Computed values

According to PBE+D3(BJ), a nanosheet of Ta2MoReS8 (No. 8) (1-layer) has a cleaving energy of 0.56 J m⁻².

At the LDA level, the (11-20) surface of TaWN2 (P3m1) (6.0 Å film) shows a mean NN distance of 1.958 Å, a film thickness measured between the outermost atomic centers of 4.899 Å and a shortest interatomic distance of 1.916 Å.

According to PBEsol, HfNb3N4 (No. 44) has an a-axis length of 2.990 Å, a lattice parameter b of 10.97 Å and a lattice parameter c of 5.186 Å.

According to PBEsol+U, In substituting for Fe in calcite-type FeBO3 (R-3c) (1 in 8) has a total magnetic moment per cell of 5 Bohr magnetons and a maximum atom-resolved spin moment of 4.249 Bohr magnetons.

According to PBE, MoRu3 (No. 194) has a volume per atom of 14.2 A^3/atom.

At the PBEsol level, MgTi2O4 (No. 141) shows a density of states N(E) averaged over approximately E_F ± 0.4 eV of 0.567 states/eV per atom.

At the PBE level, the neutral H(i) defect in NaSbSSe (No. 160) (28 atoms per supercell) shows a maximum displacement of a host atom from its unrelaxed position of 0.666 Å.

At the HSE06@PBE level, a (11-20)-oriented surface of ordered CdSe0.5Te0.5 (No. 156) (4.4 Å thick film) shows an ionization potential of 6.19 eV.

According to PBE, GdPd2P2 (No. 139) has a density of states N(E) averaged over approximately E_F ± 0.4 eV of 0.551 states/eV per atom, a spin polarization around the Fermi energy of -41.52 % and a maximum atom-resolved spin moment of 6.893 Bohr magnetons.

According to PBE, a (010)-oriented surface of W2MoGe2Si4 (No. 44) (19.6 Å thick film) has a density of states N(E) averaged over approximately E_F ± 0.2 eV of 0.402 states/eV per atom.

According to PET-OMat-S (machine-learned potential), a (11-20)-oriented surface of InAuCuSb (No. 156) (8.6 Å thick film) has a surface formation energy of 0.62 J m⁻².

According to vdW-DF-C09, CsMgF3 (Pm-3m) has a volume per atom of 14.8 A^3/atom.

At the PET-OMat-S (machine-learned potential) level, CuGaAl (No. 216) shows a volume per atom of 16.1 A^3/atom.

According to PBE+D3(BJ), In2PAs (R3m) has a volume per atom of 27.5 A^3/atom.

At the LDA level, LuTlAsCl (No. 160) shows a calculated band gap of 1.63 eV.

According to PET-OMAD-S+D3(BJ) (machine-learned potential), NbAs2 (No. 12) has a volume per atom of 17.1 A^3/atom. Measurements on it find a volume of 18.01 Å³/atom (295 K, diffraction).

According to MACE-MPA-0 (machine-learned potential), the (110) surface of half-Heusler NiMnSb (F-43m) (8.4 Å film) has a surface formation energy of 1.09 J m⁻².

At the PBEsol level, the Ga(Sn) defect (next to 3 Ge and 1 Si) in Sn2SiGe3 (No. 156) (1 out of 8) shows an energy of substitution of -0.10 eV.

According to PBEsol, a (100)-oriented surface of Pd2InAs (No. 31) (5.3 Å thick film) has a density of states N(E) averaged over approximately E_F ± 0.2 eV of 0.423 states/eV per atom.

According to vdW-DF, the Al(Sn) defect (next to 2 Au and 4 Cu) in AuCu3Sn4 (No. 10) (1 out of 16) has a density of states N(E) averaged over approximately E_F ± 0.4 eV of 0.356 states/eV per atom.

According to PBEsol, the neutral V(Se) defect (site 5 of 5) in ordered Hf0.2Zr0.8Se2 (No. 166) (45 atoms per supercell) has a density of states N(E) averaged over approximately E_F ± 0.4 eV of 0.371 states/eV per atom.

According to MS2, Ge2Si7C3 (No. 8) has a calculated electronic gap between occupied and empty levels of 0.000 eV.

According to r2SCAN+D3(BJ)-ATM, a (010)-oriented surface of ordered NbAs0.5P0.5 (No. 44) (11.9 Å thick film) has a work function φ of 4.59 eV.

According to PBEsol, ordered Sn0.5Si0.5O2 (No. 20) has a volume per atom of 16.2 A^3/atom.